[GGA-PBEsol] cubic InZrCu4 (space group F-43m, no. 216): ν (Hill average) = 0.360, aggregate compressional wave velocity V_P = 4.771 km s⁻¹, v_t (polycrystal) = 2.228 km s⁻¹, θ_D from the mean sound velocity = 307.8 K
[GGA-PBEsol] LaCuAl (space group Imm2): ν (Hill average) = 0.315, aggregate compressional wave velocity V_P = 3.849 km s⁻¹, v_t (polycrystal) = 2.000 km s⁻¹, θ_D from the mean sound velocity = 242.1 K
[r²SCAN] cubic Ca2AuSb (space group Fm-3m, no. 225): ν (Hill average) = 0.254, aggregate compressional wave velocity V_P = 3.733 km s⁻¹, v_t (polycrystal) = 2.142 km s⁻¹, θ_D from the mean sound velocity = 238.0 K
[r²SCAN] α-quartz SiO2 (space group P3221) (remark: doubtful: two programs disagree under PBEsol): ν (Hill average) = 0.081 [experimental value: Poisson's ratio 0.084 (low quartz, 296 K)]
[GGA-PBEsol] cubic Pt6ZnSb (space group Fm-3m, no. 225): ν (Hill average) = 0.370, aggregate compressional wave velocity V_P = 4.201 km s⁻¹, v_t (polycrystal) = 1.908 km s⁻¹, θ_D from the mean sound velocity = 257.4 K
[HSE] cubic Cu3PTe4 (space group P-43m, no. 215): ν (Hill average) = 0.323, aggregate compressional wave velocity V_P = 3.809 km s⁻¹, v_t (polycrystal) = 1.950 km s⁻¹, θ_D from the mean sound velocity = 219.9 K
[r²SCAN] cubic Ba2TiPtO6 (space group Fm-3m, no. 225): ν (Hill average) = 0.269, aggregate compressional wave velocity V_P = 6.271 km s⁻¹, v_t (polycrystal) = 3.523 km s⁻¹, θ_D from the mean sound velocity = 497.1 K
[GGA-PBEsol] cubic InHgF3 (space group Pm-3m, no. 221): ν (Hill average) = 0.435
[SOGGA] cubic sodium tetrathiotantalate (space group P-43m, no. 215): ν (Hill average) = 0.310, aggregate compressional wave velocity V_P = 2.736 km s⁻¹, v_t (polycrystal) = 1.436 km s⁻¹, θ_D from the mean sound velocity = 139.4 K
[GGA-PBEsol] CaPtN (space group P42/mmc): ν (Hill average) = 0.300, aggregate compressional wave velocity V_P = 4.768 km s⁻¹, v_t (polycrystal) = 2.549 km s⁻¹, θ_D from the mean sound velocity = 333.4 K
[GGA-PBEsol] orthorhombic HfNiPtPd (space group Pmmm, no. 47): ν (Hill average) = 0.294, aggregate compressional wave velocity V_P = 4.860 km s⁻¹, v_t (polycrystal) = 2.625 km s⁻¹, θ_D from the mean sound velocity = 356.3 K
[B3LYP] cubic LiBC4As4 (space group P-43m, no. 215): ν (Hill average) = 0.415, aggregate compressional wave velocity V_P = 2.566 km s⁻¹, v_t (polycrystal) = 0.980 km s⁻¹, θ_D from the mean sound velocity = 104.3 K
[PET-OMAD-S (machine-learned potential)] antiperovskite Ti3InC (space group Pm-3m, no. 221): ν (Hill average) = 0.272, aggregate compressional wave velocity V_P = 6.447 km s⁻¹, v_t (polycrystal) = 3.610 km s⁻¹, θ_D from the mean sound velocity = 487.2 K
[GGA-PBEsol] monoclinic strontium metavanadate (space group C2/m, no. 12) (remark: doubtful: two programs disagree under PBEsol): ν (Hill average) = 0.236, aggregate compressional wave velocity V_P = 5.589 km s⁻¹
[GGA-PBEsol] cubic CaPdAg4 (space group F-43m, no. 216): ν (Hill average) = 0.333, aggregate compressional wave velocity V_P = 4.075 km s⁻¹, v_t (polycrystal) = 2.038 km s⁻¹, θ_D from the mean sound velocity = 256.9 K
[r²SCAN] A15 Mo3Ir: ν (Hill average) = 0.326, aggregate compressional wave velocity V_P = 5.952 km s⁻¹, v_t (polycrystal) = 3.023 km s⁻¹, θ_D from the mean sound velocity = 405.6 K [experimental value: Debye temperature 452 K (calorimetric, specific heat)]
[GGA-PBEsol] orthorhombic VWPt2 (space group Cmmm, no. 65): ν (Hill average) = 0.271, aggregate compressional wave velocity V_P = 5.343 km s⁻¹, v_t (polycrystal) = 2.994 km s⁻¹, θ_D from the mean sound velocity = 407.2 K
[GGA-PBEsol] monoclinic Sc3Co6Cd2In (space group C2/m, no. 12): ν (Hill average) = 0.311, aggregate compressional wave velocity V_P = 5.268 km s⁻¹, v_t (polycrystal) = 2.760 km s⁻¹, θ_D from the mean sound velocity = 379.4 K
[GGA-PBEsol] half-Heusler LiCaP: ν (Hill average) = 0.301, aggregate compressional wave velocity V_P = 6.030 km s⁻¹, v_t (polycrystal) = 3.215 km s⁻¹, θ_D from the mean sound velocity = 381.0 K
[HSE] TaNi5 (space group F-43m): ν (Hill average) = 0.295, aggregate compressional wave velocity V_P = 5.851 km s⁻¹, v_t (polycrystal) = 3.156 km s⁻¹, θ_D from the mean sound velocity = 464.6 K
[GGA-PBEsol] cubic LaInF6 (space group Fm-3m, no. 225): ν (Hill average) = 0.344
[GGA-PBEsol] Cs2NaIrO6 (space group Fm-3m): ν (Hill average) = 0.277, aggregate compressional wave velocity V_P = 3.501 km s⁻¹, v_t (polycrystal) = 1.946 km s⁻¹, θ_D from the mean sound velocity = 256.4 K
[HSE] cubic gallium antimonate (space group F-43m, no. 216): ν (Hill average) = 0.393, aggregate compressional wave velocity V_P = 6.572 km s⁻¹, v_t (polycrystal) = 2.755 km s⁻¹, θ_D from the mean sound velocity = 318.0 K
[LDA] cubic Hf3TaN (space group Pm-3m, no. 221): ν (Hill average) = 0.266, aggregate compressional wave velocity V_P = 4.788 km s⁻¹, v_t (polycrystal) = 2.704 km s⁻¹, θ_D from the mean sound velocity = 350.6 K